| compound | space group | system | theory | result | experimental value |
|---|---|---|---|---|---|
| Al₄As₃Ga₂N₃ | Cm | under uniaxial strain of -2% in the [010] direction | GGA-PBEsol | electronic DOS in a window of about ±0.4 eV centered on the Fermi energy 0.138 states/eV per atom; elastic strain energy 2.487 meV/atom; uniaxial stress (tension positive) -2.307 GPa | - |
| Au | - | (111) plane strained biaxially by +0.75% | GGA-PBEsol | volume per atom 17 Å3/atom | unstrained Au (Fm-3m): volume 16.88 Å³/atom (293 K, diffraction) |
| Ga₂MgTe₄ | I422 | - | GGA-PBEsol | formation enthalpy -0.3 eV/atom | - |
| MgZnO2 | Cm | - | MACE-MPA-0 (machine-learned potential) | volume per atom 12 Å3/atom | - |